ordered NbMoSe2.5Te1.5 (Pm) was studied in r2SCAN+rVV10, where its density of states within about 0.4 eV of the Fermi level equals 0.378 states/eV per atom.
Hf5N5O2 (C2/m) ((001) in-plane biaxial strain of +0.8%) was studied in PBE, where its density of states within about 0.4 eV of the Fermi level equals 0.113 states/eV per atom, its energy relative to the unstrained cell equals 2.395 meV/atom and its mean in-plane stress, positive in tension equals 4.155 GPa.
Within LDA, NbV2TiO8 (Pm) (-3% [001] uniaxial strain) is found to have a density of states within about 0.4 eV of the Fermi level of 0.364 states/eV per atom, a spin polarisation near the Fermi level of 40.75 % and a largest spin moment on one atom of 1.177 μB.
InRu6La2Si3 (Pmm2) (+3% [001] uniaxial strain) was studied in RPBE, where its density of states within about 0.4 eV of the Fermi level equals 0.801 states/eV per atom.
W3NbSe8 (Pmm2) ((010) in-plane biaxial strain of -1%) was studied in GFN1-xTB (tight binding), where its density of states within about 0.4 eV of the Fermi level equals 0.310 states/eV per atom, its energy relative to the unstrained cell equals 2.047 meV/atom and its mean in-plane stress, positive in tension equals -1.794 GPa.
Within PBEsol, spinel iron diindium tetrasulfide (FM ordering) is found to have a density of states within about 0.4 eV of the Fermi level of 0.380 states/eV per atom, a spin polarisation near the Fermi level of -91.34 % and a largest spin moment on one atom of 3.054 μB.
Within PBE, Ti2WHfO8 (Cm) is found to have a density of states within about 0.4 eV of the Fermi level of 0.344 states/eV per atom.
Within vdW-DF-cx, ordered KGaS0.25Se1.75 (P3m1) is found to have a density of states within about 0.4 eV of the Fermi level of 0.923 states/eV per atom.
Pb3C2Ge (P3m1) was studied in r2SCAN+rVV10+SOC, where its density of states within about 0.4 eV of the Fermi level equals 0.196 states/eV per atom.
Within MS2, Ag2Li4BiSb (P4/nmm) is found to have a density of states within about 0.4 eV of the Fermi level of 0.172 states/eV per atom.
TiMoN2 (C2/m) (+1.6% biaxial strain in the (100) plane, other dimensions held) was studied in PBEsol, where its density of states within about 0.4 eV of the Fermi level equals 0.369 states/eV per atom, its energy relative to the unstrained cell equals 12.60 meV/atom and its mean in-plane stress, positive in tension equals 12.69 GPa.
ordered W0.375Mo0.625N (Pmm2) (Pmm2 ordering, 44% unlike pairs) was studied in r2SCAN, where its density of states within about 0.4 eV of the Fermi level equals 0.353 states/eV per atom and its energy relative to the Pm order equals -0.179 meV/atom.
Within PBEsol, ZrCo6SiGe5 (P6mm) is found to have a density of states within about 0.4 eV of the Fermi level of 0.699 states/eV per atom.
Pb3Si5C4Ge4 (Pm) was studied in PBE, where its density of states within about 0.4 eV of the Fermi level equals 0.315 states/eV per atom.
Within LDA (VWN), MnFe2Co9 (P4/mmm) is found to have a density of states within about 0.4 eV of the Fermi level of 1.514 states/eV per atom, a spin polarisation near the Fermi level of -16.43 % and a largest spin moment on one atom of 2.512 μB.
Within PBEsol, NbTaCN (Cm) (-3.6% [010] uniaxial strain) is found to have a density of states within about 0.4 eV of the Fermi level of 0.374 states/eV per atom, an energy relative to the unstrained cell of 23.01 meV/atom and a uniaxial stress, positive in tension of -19.64 GPa.
hexagonal iron monogermanide (P6/mmm) (spins antiparallel between neighbouring (0001) planes) was studied in PBEsol, where its density of states within about 0.4 eV of the Fermi level equals 0.772 states/eV per atom, its largest spin moment on one atom equals 1.429 μB and its energy relative to the ferromagnetic start equals -12.74 meV per Fe atom. Experimentally, FeGe (B35-type hexagonal kagome (CoSn type), P6/mmm) has an ordered moment of 1.5 μB (single crystal, for Fe, neutron scattering).
IrRu6 (P-3m1) (under an applied pressure of 3 GPa) was studied in PBEsol, where its density of states within about 0.4 eV of the Fermi level equals 0.810 states/eV per atom.
Within r2SCAN, Ir3Ge7 (Im-3m) (+1% [001] uniaxial strain) is found to have a density of states within about 0.4 eV of the Fermi level of 0.171 states/eV per atom, an energy relative to the unstrained cell of 1.165 meV/atom and a uniaxial stress, positive in tension of 2.374 GPa.
Within PBEsol, InHgO (Pmmm) (at 15 GPa) is found to have a density of states within about 0.4 eV of the Fermi level of 0.351 states/eV per atom.
Bi2Pt8Te (P4/mmm) (under an applied pressure of 4.5 GPa) was studied in PBEsol, where its density of states within about 0.4 eV of the Fermi level equals 0.417 states/eV per atom.
Within PBEsol, NiCo3RuSi10 (Cm) (-2% [010] uniaxial strain) is found to have a density of states within about 0.4 eV of the Fermi level of 0.348 states/eV per atom, an energy relative to the unstrained cell of 2.524 meV/atom and a uniaxial stress, positive in tension of -3.017 GPa.
AuMn2Ge (P4/mmm) was studied in PBE, where its density of states within about 0.4 eV of the Fermi level equals 0.766 states/eV per atom and its largest spin moment on one atom equals 3.553 μB.
CuGe2N3 (Cmc21) was studied in PBEsol, where its density of states within about 0.4 eV of the Fermi level equals 0.047 states/eV per atom.